compound	space group	system	theory	remark	result	experimental value
chalcopyrite CuGaTe2	I-42d	uniaxially strained by +0.5% along [110]	evGW@r²SCAN	-	calculated direct gap Eg,dir 1.139 eV	unstrained CuGaTe2 (chalcopyrite, I-42d): band gap 1.23 eV
C2H2N2S2	Pbca	at 4.5 GPa	evGW0@r²SCAN	doubtful: the cells may differ in a second way, such as a distortion that only some of them made, so their differences needn't come from the stated change	calculated direct gap Eg,dir 4.761 eV	-
Li2AuTaSe2S2	Fmm2	using the Li2AgTaSe2S2 cell parameters	r²SCAN	-	calculated direct gap Eg,dir 1.151 eV	-
AlGa4NP4	R3m	(0001) biaxial strain, ε = -1.5%	HISS	-	calculated direct gap Eg,dir 1.314 eV	-
C28H10F8S4	P21/c	-	PBE0-1/3	-	calculated direct gap Eg,dir 3.519 eV	-
PbHg3SSe3	P3m1	-4.5% biaxial strain in the (0001) plane	HSE06	-	calculated direct gap Eg,dir 0.630 eV; E_strain 31.57 meV/atom; mean biaxial stress (tension positive) -3.752 GPa	-
Pb2HfZrO6	P4/mmm	-	PBEsol	-	calculated direct gap Eg,dir 2.370 eV	-
Ga4PAsSb2	Amm2	P = 0.5 GPa	HSE06	-	calculated direct gap Eg,dir 0.756 eV; 50th-percentile optical transition energy 4.435 eV	-
Zn2SnSe4	I-4	-	GW (G0W0@HSE06)	-	calculated direct gap Eg,dir 2.213 eV	-
C18H14O2Se2	P-1	-	HSE06+D3	-	calculated direct gap Eg,dir 1.699 eV	-
LiNaTa2O6	Amm2	-	HSE06@PBE	-	calculated direct gap Eg,dir 4.669 eV	-
Mg3Hg2STe4	R3m	uniaxially strained by +2% along [1-100]	SOGGA11-X	-	calculated direct gap Eg,dir 2.848 eV	-
C8H4N2Se2	P21/c	using the C8H4N2S2 cell parameters	evGW0@PBEsol	-	calculated direct gap Eg,dir 4.811 eV	-
Ga7AlAs2Sb6	Pm	(001) biaxial strain, ε = +0.8%	HSE06	-	calculated direct gap Eg,dir 0.397 eV	-
SrAg2Se2	C2/c	-	DD-r²SCANH	-	calculated direct gap Eg,dir 1.716 eV	-
HfZrTi2S4Se4	C2/m	P = 2 GPa	HISS	-	calculated direct gap Eg,dir 0.689 eV	-
SrCd2Cl6	C2/m	-	PBEsol+D3(BJ)	-	calculated direct gap Eg,dir 3.424 eV	-
AuF3	C2/m	-	r²SCAN+D3(BJ)	-	calculated direct gap Eg,dir 1.793 eV	-
La2CCl2	P-3m1	using the Gd2CCl2 cell parameters	r²SCAN+D3(BJ)	-	calculated direct gap Eg,dir 0.373 eV	-
MgAl2GeO6	P-3m1	(0001) biaxial strain, ε = -0.8%	GW (G0W0@HSE06)	-	calculated direct gap Eg,dir 3.541 eV	-
CrVO4-type GaPO4	Cmcm	-	GW (G0W0@r²SCAN)	-	calculated direct gap Eg,dir 6.528 eV	GaPO4 (P3121): band gap 7.1 eV
SnGe2Si5	Pmm2	-	r²SCAN+rVV10	-	calculated direct gap Eg,dir 0.522 eV	-
Rb4AuH3	Fmmm	using the Cs4AuH3 cell parameters	r²SCAN50	-	calculated direct gap Eg,dir 5.262 eV	-
Bi2Sb4SeTe8	Cm	(001) biaxial strain, ε = +1.2%	evGW0@r²SCAN	-	calculated direct gap Eg,dir 0.450 eV	-
LiSr2AuO4	P4/mmm	+2% equibiaxial strain in (001), other strain components zero	HSEsol	-	calculated direct gap Eg,dir 2.881 eV	-
AgGaOS	P21/c	-	HSE06	-	calculated direct gap Eg,dir 1.837 eV; 50th-percentile optical transition energy 6.821 eV	-
Pb3MgS4	P4/mmm	-	SCAN0	-	calculated direct gap Eg,dir 1.697 eV	-
Cd8Mg2SeSTe8	P1	-	EV93	-	calculated direct gap Eg,dir 1.437 eV	-
Hg2SO4	P2/c	-2.4% uniaxial strain along [010]	r²SCAN+rVV10	-	calculated direct gap Eg,dir 3.044 eV	-
Na3BiAs6Se12	P-3	-	r²SCAN+rVV10	-	calculated direct gap Eg,dir 1.538 eV	-
Ba3ZrTi2O9	Amm2	(001) biaxial strain, ε = -0.5%	evGW0@r²SCAN	-	calculated direct gap Eg,dir 4.004 eV	-
Cd3Be2Se4Te	Imm2	-	evGW0@PBEsol	-	calculated direct gap Eg,dir 1.594 eV	-